DFT results

Sb substituting for Al (12-fold site) in Fe5Al8 (I-43m) (1 in 16) was studied in DFT-PBEsol (remark: doubtful), where its net spin moment of the cell equals 13.95 μB.
The (10-11) surface of Y4Ir2Pd (R-3m) (12.3 Å film) was studied in r²SCAN+D3(BJ)-ATM, where its work function equals 2.8 eV.
Y2IrNi(100) surface (P21/m) (d_slab = 15.6 Å) was studied in DFT-PBEsol, where its density of states within about 0.2 eV of the Fermi level equals 0.616 states/eV per atom.
Within DFT-r2SCAN, MnFe3PdNi5 (Pmm2) (remark: doubtful: it relaxed to a cell whose proportions differ from the given one's by over 8%) is found to have a bulk modulus of 176 GPa.
The (001) surface of scheelite-type ScVO4 (I41/a) (5.3 Å film) was studied in HISS, where its calculated smallest direct gap equals 5.510 eV. When bulk ScVO4 (I41/amd) is measured, the optical gap is 3.49 eV (77 K, lowest band of the luminescence excitation spectrum).
A S-for-C substitution in Ta2GaC MAX phase (P63/mmc) (substituted fraction x = 1/8) was studied in MACE-MPA-0 (machine-learned potential), where its substitution energy equals 1.2 eV.
Within DFT-r2SCAN, a neutral C interstitial in YGe (C2/c) (32-atom cell) is found to have a density of states within about 0.4 eV of the Fermi level of 0.515 states/eV per atom.
Within r²SCAN+SOC, a neutral Ir-on-Ga antisite in Ir2Zn2Ga (P4/mbm) (30-atom cell) is found to have a density of states within about 0.4 eV of the Fermi level of 0.324 states/eV per atom.